Computed values

Measurements on unstrained WN (P-6m2) find a volume of 10.23 Å³/atom (diffraction).
Task: estimate the PET-OMAD-S (machine-learned potential) result for tetragonal WN (space group No. 139) (under biaxial strain of +2.4% in the (001) plane).
Answer: cell volume per atom 12 Å³ per atom

Q: What does r2SCAN meta-GGA give for tetragonal Bi₂FeAlO₆ (space group No. 123)?
A: The mean density of states in a window of roughly ±0.2 eV centred on E_F is 0.541 states/eV per atom, the near-E_F spin polarization is -43.47 % and the maximum local spin moment is 2.297 μB.

Q: What does r2SCAN meta-GGA give for Al2CO (space group P-6m2) (remark: without LO-TO splitting)?
A: The top zone-centre optical mode is 783 cm-1.

Q: What does r2SCAN meta-GGA give for orthorhombic Li₂TiTa (space group No. 25)?
A: The mean density of states in a window of roughly ±0.2 eV centred on E_F is 0.642 states/eV per atom and the ⟨v_F⟩ is 4.292 10⁵ m/s.

Q: What does PET-OMat-S (machine-learned potential) give for monoclinic Cu₃Sn₂Sb₂ (space group No. 8) (remark: without LO-TO splitting)?
A: The top zone-centre optical mode is 165 cm-1.

Task: estimate the DFT (PBEsol) result for hexagonal Sc₂O₂S (space group No. 194) (uniaxial strain ε = +1.5% along [11̄00]) (remark: without LO-TO splitting).
Answer: top zone-centre optical mode 609 cm-1

Task: estimate the PET-MAD-S 1.6 (machine-learned potential) result for rhombohedral InGa₅AlSb₇ (space group No. 160).
Answer: G_H 26.53 GPa, Young's modulus (Voigt–Reuss–Hill average) 67.05 GPa, elastic tensor component C11 87.23 GPa, elastic tensor component C12 29.23 GPa, elastic tensor component C13 24.39 GPa and elastic tensor component C33 95.39 GPa

Q: What does HSE06 hybrid DFT give for a freestanding sheet of MnBi₂Te₄?
A: The electron affinity χ is 3.8 eV.

Q: What does DFT (PBEsol) give for CoAgCu2 (space group P6/mmm)?
A: The mean density of states in a window of roughly ±0.4 eV centred on E_F is 0.836 states/eV per atom, the near-E_F spin polarization is -63.89 % and the maximum local spin moment is 1.701 μB.

Task: estimate the HSE06@PBE result for a sheet of In2NCl.
Answer: ionization potential (IP) 6.1 eV

Q: What does r2SCAN meta-GGA give for tetragonal LaLuAl₂O₆ (space group No. 123) (under an applied pressure of 10 GPa)?
A: The cell parameter a is 3.672 Å, the cell length c is 7.336 Å, the density is 7.788 g/cc, the ⟨d_NN⟩ is 1.974 Å, the shortest Lu–X distance (X in the first shell) is 2.548 Å and the longest Lu–X distance (X = first-shell neighbor) is 2.596 Å.

When Cu (Fm-3m) is measured, the bulk modulus is 138 GPa (293 K, 99.9% purity).
Task: estimate the PET-OMat-S (machine-learned potential) result for cubic Cu (space group No. 225).
Answer: bulk modulus B_0 145 GPa

Q: What does HSE06 hybrid DFT give for Pb2HfSnO6 (space group I4mm)?
A: The calculated bandgap is 3.5 eV.

Task: estimate the PET-OMat-S (machine-learned potential) result for tetragonal Sn₂HF (space group No. 115) (under an applied pressure of 6 GPa) (remark: doubtful: it relaxed to a cell whose proportions differ from the given one's by over 8%).
Answer: cell volume per atom 17 Å³ per atom

Task: estimate the PET-OMat-S (machine-learned potential) result for orthorhombic Hf₃W₅N₈ (space group No. 25).
Answer: bulk modulus B_0 335 GPa

Task: estimate the r2SCAN meta-GGA result for tetragonal SrInVO₄ (space group No. 107) (under an applied pressure of 7.5 GPa) (remark: doubtful: the cells may be in different spin or electronic states, so their differences needn't come from the stated change).
Answer: cell volume per atom 12 Å³ per atom

Q: What does DFT (PBEsol) give for a freestanding sheet of SnGeBi₄Te₈ (remark: doubtful)?
A: The electron affinity χ is 4.9 eV.

Q: What does HSE03 give for trigonal SnGe₁₁ (space group No. 156)?
A: The calculated bandgap is 0.0 eV.

In experiments on unstrained In2O3 (D5_3, Ia-3), the density is 7.179 g/cm³.
Q: What does r2SCAN meta-GGA give for c-In₂O₃ (under biaxial strain of -3% in the (001) plane)?
A: The density is 7.218 g/cc, the ⟨d_NN⟩ is 2.120 Å, the shortest In–X distance (X in the first shell) is 2.112 Å, the longest In–X distance (X = first-shell neighbor) is 2.227 Å and the strain perpendicular to the (001) plane is 2.959 %.

Q: What does DFT (PBEsol) give for monoclinic NbTi₃O₈ (space group No. 12) (under biaxial strain of -1% in the (001) plane) (remark: doubtful)?
A: The mean density of states in a window of roughly ±0.4 eV centred on E_F is 0.345 states/eV per atom.

Task: estimate the r²SCAN+D3(BJ) result for Sn2HfS6 (space group P-3m1) (-2% biaxial strain in the (0001) plane).
Answer: cell volume per atom 22 Å³ per atom

Q: What does MACE-MPA-0 (machine-learned potential) give for LiPt2Sn (space group P63/mmc) (+0.75% biaxial strain in the (0001) plane)?
A: The cell volume per atom is 18 Å³ per atom.

Q: What does HSE06+D3(BJ)-ATM give for Bi4PO4I (space group C2/m)?
A: The calculated E_g (direct) is 1.025 eV.

Q: What does DFT (PBE) give for hexagonal CoSb₆Te₂ (space group No. 189) (under an applied pressure of 2 GPa)?
A: The total DOS at the Fermi energy is 0.636 states/eV per atom.